Calculated properties

Crystal; Symmetry; System; Functional; Remark; Result; experiment
O8Pb5Si; P-1; -; LAK; -; "strong-absorption onset (α = 10 μm⁻¹) 2.960 eV; reflectance (589 nm) 19.68 %; real refractive index (589 nm) 2.595; Im(ñ) at 589 nm 0.000; real refractive index (193 nm) 1.709; Im(ñ) at 193 nm 1.411"; -
Fe3GaN; Cmcm; -; DFT-r2SCAN; "doubtful; without LO-TO splitting"; maximum zone-center phonon frequency (no LO-TO splitting) 568 1/cm; -
perovskite-type BRh3Sm; -; -; DFT-r2SCAN; -; mean atomic volume 15.1 Å3/atom; volume 14.76 Å³/atom (diffraction)
iridium(IV) fluoride; Fdd2; -; DFT-HSE06; -; calculated electronic band gap 1.76 eV; -
Ag2MgSiTe4; I-4; -; DFT-HSE06; -; calculated electronic band gap 1.80 eV; -
infinite-layer nickelate GdNiO2; -; at 12 GPa; DFT (LDA); -; calculated electronic band gap 0.00 eV; -
Fe3Co3Mn2; Fmmm; -; SevenNet-l3i5 (machine-learned potential); -; softest optical mode frequency at q = 0 (negative if unstable) 61.54 1/cm; -
Fe17La2; R-3m; -; DFT-PBEsol; -; "ρ 8.308 g/cm³; mean distance to the closest neighbouring atom 2.443 angstrom; lattice parameter a 8.355 angstrom; unit-cell parameter c 12.17 angstrom; ⟨dNN⟩ (La site, 19-fold coordination) 3.097 angstrom"; -
Ag2Li2S4Ti; C2; -; DFT (LDA); doubtful: it includes the strain energy of another functional's geometry; ΔE relative to the I-42m configuration -26.89 meV per atom; -
La2O6SnSr; R-3; -; RS-DDH; -; calculated lowest direct bandgap 6.445 eV; -
Co2RuSi5Ti; P3m1; -; DFT-r2SCAN; -; mean atomic volume 13.9 Å3/atom; -
GdInS2; R-3m; -; DFT-HSE06; -; calculated electronic band gap 1.28 eV; -
Bi2CoFeO8; Cmmm; +1.5% biaxial strain in the (100) plane; DFT-PBEsol; -; "density of states within about 0.4 eV of the Fermi energy 0.467 states/eV per atom; spin polarisation near the Fermi level -49.23 %; maximum site-projected spin moment 2.024 μB; strain energy per atom 4.505 meV per atom; average in-plane stress (tensile positive) 4.472 GPa"; -
Al10AsIn2P7Sb4; Cm; -; DFT-PBEsol; doubtful: the gap is so narrow that the bands may be crossed or inverted; calculated lowest direct bandgap 0.045 eV; -
B2Cl3I3; P-6; -; HSE06+D3; -; calculated lowest direct bandgap 4.080 eV; -
CrRh2; Pnma; -; DFT-PBEsol; -; "density of states within about 0.4 eV of the Fermi energy 0.904 states/eV per atom; Voigt–Reuss–Hill shear modulus 151.3 GPa; VRH Young's modulus 387.9 GPa; ν_VRH 0.281; polycrystalline longitudinal sound velocity 6.666 km s⁻¹; polycrystalline transverse sound velocity 3.676 km s⁻¹"; -